According to PET-OMAD-S (machine-learned potential), Pb₃ZnSTe₃ (space group Amm2) (remark: without LO-TO splitting) has a maximum zone-center phonon frequency (no LO-TO splitting) of 214 cm⁻¹.
At the rVV10 level, Sn₂PtS₃Se₃ (space group P3m1) (-2.4% [0001] uniaxial strain) (remark: without LO-TO splitting) shows a maximum zone-center phonon frequency (no LO-TO splitting) of 299 cm⁻¹.
At the PBEsol level, ordered PbGe₀.₅Si₀.₅O₄ (space group C2/m) (remark: without LO-TO splitting) shows a maximum zone-center phonon frequency (no LO-TO splitting) of 729 cm⁻¹.
At the rVV10 level, Cu₅SbTe₂ (space group I4/mmm) (remark: without LO-TO splitting) shows a maximum zone-center phonon frequency (no LO-TO splitting) of 179 cm⁻¹.
According to SevenNet-0 (machine-learned potential), PtNiGeSi (space group Pmm2) (at p = 7.5 GPa) (remark: without LO-TO splitting) has a maximum zone-center phonon frequency (no LO-TO splitting) of 423 cm⁻¹.
According to PET-MAD-S 1.6 (machine-learned potential), ordered In₀.₅Al₀.₅P₀.₁₂₅As₀.₈₇₅ (space group R3m) (remark: without LO-TO splitting) has a maximum zone-center phonon frequency (no LO-TO splitting) of 428 cm⁻¹.
According to rVV10, SnCl₂ (space group C2/m) (remark: without LO-TO splitting) has a maximum zone-center phonon frequency (no LO-TO splitting) of 225 cm⁻¹.
According to HSE06, Sc₃InB₄ (space group Pmmm) (remark: without LO-TO splitting) has a maximum zone-center phonon frequency (no LO-TO splitting) of 811 cm⁻¹.
According to PET-OMat-S (machine-learned potential), CsRb₂P (space group Fm-3m) (remark: without LO-TO splitting) has a maximum zone-center phonon frequency (no LO-TO splitting) of 94 cm⁻¹.
According to PBEsol, MgScCu₂Ga₂ (space group P-3m1) (remark: without LO-TO splitting) has a maximum zone-center phonon frequency (no LO-TO splitting) of 303 cm⁻¹.
According to PBEsol, InAl4P2Sb3 (space group R3m) (at 4 GPa) (remark: without LO-TO splitting) has a maximum zone-center phonon frequency (no LO-TO splitting) of 458 cm⁻¹.
According to WC, MgO₂ (space group Pa-3) (remark: without LO-TO splitting) has a maximum zone-center phonon frequency (no LO-TO splitting) of 891 cm⁻¹.
In the lab, ScF3 (Pm-3m) shows a highest zone-centre phonon of 520 cm⁻¹ (powder, infrared absorption band). At the LDA level, ReO3-type ScF₃ (remark: without LO-TO splitting) shows a maximum zone-center phonon frequency (no LO-TO splitting) of 488 cm⁻¹.
At the r2SCAN level, ordered YSc₀.₅In₀.₅N₂ (space group Cmmm) (+2.4% biaxial strain parallel to (001), zero out-of-plane strain) (remark: without LO-TO splitting) shows a maximum zone-center phonon frequency (no LO-TO splitting) of 595 cm⁻¹.
At the r2SCAN level, TiCrC2 (space group R3m) (remark: without LO-TO splitting) shows a maximum zone-center phonon frequency (no LO-TO splitting) of 715 cm⁻¹.
According to rVV10, SbAs₃O₄F₄ (space group P1) (remark: without LO-TO splitting) has a maximum zone-center phonon frequency (no LO-TO splitting) of 714 cm⁻¹.